Simulation summary

- Cd5 Hg1 S1 Se5 (space group R3, no. 146): DFT-PBEsol (remark: without LO-TO splitting) maximum zone-center phonon frequency (no LO-TO splitting) 261 cm⁻¹
- Pb3Hg3Se5Te (space group P3m1): PET-OMAD-S (machine-learned potential) (remark: without LO-TO splitting) maximum zone-center phonon frequency (no LO-TO splitting) 169 cm⁻¹
- Ag1 I2 O6 Rb1 (space group Pm, no. 6): DFT-PBEsol (remark: without LO-TO splitting) maximum zone-center phonon frequency (no LO-TO splitting) 762 cm⁻¹
- Au1 Ga1 Sr1 Zn1 (space group R3m, no. 160): BEEF-vdW (remark: without LO-TO splitting) maximum zone-center phonon frequency (no LO-TO splitting) 158 cm⁻¹
- ordered In0.75Al0.25N (space group R3m, no. 160): DFT-r2SCAN (remark: without LO-TO splitting) maximum zone-center phonon frequency (no LO-TO splitting) 759 cm⁻¹
- Al1 B2 Ga1 O7 Sr1 (space group R3, no. 146), biaxial ε∥ = +3%, (0001) plane: DFT-HSE06 (remark: without LO-TO splitting) maximum zone-center phonon frequency (no LO-TO splitting) 1258 cm⁻¹
- In3 P2 Sb1 (space group P3m1, no. 156): DFT-r2SCAN (remark: without LO-TO splitting) maximum zone-center phonon frequency (no LO-TO splitting) 319 cm⁻¹; vs lab value: In3 P2 Sb1 (alloy, F-43m): highest zone-centre phonon = 295 cm⁻¹ (film, room-temperature Raman scattering)
- Zr2CoSi2 (space group C2/m), -1% uniaxial strain along [100]: DFT-PBEsol (remark: without LO-TO splitting) maximum zone-center phonon frequency (no LO-TO splitting) 428 cm⁻¹
- Li2PdIn (space group F-43m): DFT-PBEsol (remark: without LO-TO splitting) maximum zone-center phonon frequency (no LO-TO splitting) 382 cm⁻¹
- Co1 Si1 Sn1 (space group P21/m, no. 11): DFT-HSE06 (remark: without LO-TO splitting) maximum zone-center phonon frequency (no LO-TO splitting) 419 cm⁻¹
- Nb1 Te2 (space group R3m, no. 160): r²SCAN+D3(BJ) (remark: without LO-TO splitting) maximum zone-center phonon frequency (no LO-TO splitting) 239 cm⁻¹; vs lab value: Nb1 Te2 (monoclinic distorted 1T, C2/m): highest zone-centre phonon = 254.1 cm⁻¹ (Raman spectroscopy)
- ordered HfTa0.5Nb0.5Ge (space group Immm, no. 71): PET-OMAD-S (machine-learned potential) (remark: without LO-TO splitting) maximum zone-center phonon frequency (no LO-TO splitting) 260 cm⁻¹
- Au1 Ga1 In2 O6 (space group P-1, no. 2): MACE-MPA-0 (machine-learned potential) (remark: without LO-TO splitting) maximum zone-center phonon frequency (no LO-TO splitting) 610 cm⁻¹
- Au5Cu (space group P4/mmm): EAM (force field) (remark: without LO-TO splitting) maximum zone-center phonon frequency (no LO-TO splitting) 178 cm⁻¹
- ordered Mg0.25Hg0.75S0.5Te0.5 (space group R3m, no. 160): DFT-r2SCAN (remark: without LO-TO splitting) maximum zone-center phonon frequency (no LO-TO splitting) 276 cm⁻¹
- Ba1 Pd1 Te2 (space group I-4m2, no. 119): SevenNet-l3i5 (machine-learned potential) (remark: without LO-TO splitting) maximum zone-center phonon frequency (no LO-TO splitting) 120 cm⁻¹